SiCl3At (Pmn21), on the lattice of SiBr3At / r2SCAN+D3(BJ) / average electron effective mass: 0.89 m_e
BiNa<sub>2</sub>RbHg<sub>3</sub>As (P3m1) / WC / average volume per atom: 28.3 Å³/atom
β-Zn2V2O7 (C2/m), -3% biaxial strain in the (001) plane / GGA-PBEsol (remark: doubtful: it relaxed to a cell whose proportions differ from the given one's by over 8%) / average volume per atom: 11.7 Å³/atom [experiment: unstrained Zn2V2O7 (C2/m): volume 12.71 Å³/atom (diffraction)]
Ni<sub>6</sub>FeHf (P4/mmm), [001] axis strained by +2%, remaining dimensions unchanged / r²SCAN / calculated energy band gap: 0.00 eV
MnCo5Tl6 (Cmmm), -1% biaxial strain in the (001) plane / GGA-PBEsol / unit-cell parameter a: 4.408 angstrom / lattice parameter b: 13.48 angstrom / unit-cell edge length c: 6.493 angstrom / density ρ: 13.57 g/cm^3 / mean nearest-neighbor separation: 2.707 angstrom / shortest Co–neighbor distance in the first coordination shell: 2.667 angstrom
CdAu<sub>2</sub>SiSeTe<sub>3</sub> (P1) / TPSSh / calculated energy band gap: 1.15 eV
SNF (P-42<sub>1</sub>c), P = 2 GPa / r2SCAN+D3(BJ) / calculated direct band gap: 3.863 eV
LiNbO3-type ZnGeO3 (R3c) / MS-B86bl / average volume per atom: 9.8 Å³/atom